formula & symmetry & system & method & remark & highest-frequency Γ mode without LO–TO splitting [cm⁻¹] & measured \\
\hline
Mg$_3$STe$_2$ & P$\bar{3}$m1 & -1% biaxial strain in the (10-10) plane & PET-OMAD-S+D3(BJ) (machine-learned potential) & without LO-TO splitting & 304 & - \\
Al$_2$ZnGeO$_6$ & R3 & on the lattice of Sc2ZnGeO6 & HSE06 & without LO-TO splitting & 614 & - \\
MgPb$_5$SSe$_5$ & P2/m & - & HSE06 & without LO-TO splitting & 209 & - \\
barium thiosilicate (Ba$_2$SiS$_4$) & P2$_1$/m & on the lattice of Sr2SiS4 & SevenNet-l3i5 (machine-learned potential) & without LO-TO splitting & 522 & - \\
CdGa$_4$Bi$_4$Te & R3m & - & PBEsol & without LO-TO splitting & 191 & - \\
LaCuOTe & P4/nmm & - & PBEsol & without LO-TO splitting & 403 & - \\
LaRh$_2$Zn$_3$ & P6/mmm & +2% uniaxial strain along [1-100], other dimensions held & HSE06 & without LO-TO splitting & 227 & - \\
CaSc$_2$ZrO$_6$ & R3 & +3.6% shear strain between [11-20] and [0001] & PBEsol & without LO-TO splitting & 652 & - \\
Pt$_4$Ni$_6$LiAu & I4/mmm & - & r2SCAN & doubtful; without LO-TO splitting & 390 & - \\
Mg2Cd4TeSSe4 & C2/m & -1.5% biaxial strain in the (001) plane & N12 & without LO-TO splitting & 236 & - \\
RhCu$_2$ & C2/m & - & r2SCAN & without LO-TO splitting & 256 & - \\
CoB & Pnma & -0.8% biaxial strain in the (001) plane & MACE-MPA-0 (machine-learned potential) & without LO-TO splitting & 680 & - \\
Zn$_2$Cd$_4$SeTe$_5$ & P3m1 & - & HSE06 & without LO-TO splitting & 215 & - \\
La$_2$NiZn & Amm2 & +3% biaxial strain in the (001) plane & PET-OMat-S (machine-learned potential) & without LO-TO splitting & 154 & - \\
tungsten trioxide (WO$_3$) & P2$_1$/c & +1.2% shear strain between [001] and [010] & HSE06 & without LO-TO splitting & 1111 & - \\
ordered Ge$_{0.25}$Si$_{0.75}$ & Pmmn & - & HSE06 & without LO-TO splitting & 515 & Ge0.25Si0.75 (diamond-type random alloy, Fd-3m): highest zone-centre phonon = 502 cm⁻¹ (film, 300 K, Raman scattering) \\
germanium disulfide (GeS$_2$) & I$\bar{4}$2d & - & HISS & without LO-TO splitting & 430 & - \\
Pt$_5$Au & P4/mmm & -2.4% biaxial strain in the (001) plane & BEEF-vdW & without LO-TO splitting & 166 & - \\
Zn$_4$S$_2$SeTe & P3m1 & - & r2SCAN & without LO-TO splitting & 331 & - \\
K$_2$LiTlI$_4$ & P2/m & - & r2SCAN & without LO-TO splitting & 153 & - \\
CrGeN$_2$ & P6$_3$/mmc & - & PET-OMat-S (machine-learned potential) & without LO-TO splitting & 691 & - \\
Be$_3$ZnS$_2$Se$_2$ & R3m & -4.5% biaxial strain in the (0001) plane & PBEsol & without LO-TO splitting & 641 & - \\
Ba$_2$P & I4/mmm & - & PET-MAD-S 1.6 (machine-learned potential) & without LO-TO splitting & 223 & - \\
Ga$_3$Al$_2$AsSb$_4$ & Imm2 & +0.75% uniaxial strain along [010] & r2SCAN & without LO-TO splitting & 344 & - \\
ZrPd & P4/nmm & - & r2SCAN & without LO-TO splitting & 205 & - \\
TaNbWMo & P4mm & - & PBEsol & without LO-TO splitting & 261 & - \\
Sn$_3$SSe$_2$ & C2/c & on the lattice of Pb3SSe2 & PET-OMat-S (machine-learned potential) & without LO-TO splitting & 151 & - \\
Ta$_8$Ag & I4/mmm & - & PET-OMat-S (machine-learned potential) & without LO-TO splitting & 162 & - \\
TiIrPtCo & Pmmm & - & PBEsol & without LO-TO splitting & 252 & - \\
ordered Cd$_{0.8}$Mg$_{0.2}$S & I$\bar{4}$m2 & - & HSE06 & without LO-TO splitting & 363 & - \\
CuAl2-type In$_2$Cu & - & +1.5% shear strain between [001] and [100] & MACE-MPA-0 (machine-learned potential) & without LO-TO splitting & 152 & - \\
In$_2$Al$_5$As$_7$ & R3m & - & PBEsol & without LO-TO splitting & 377 & - \\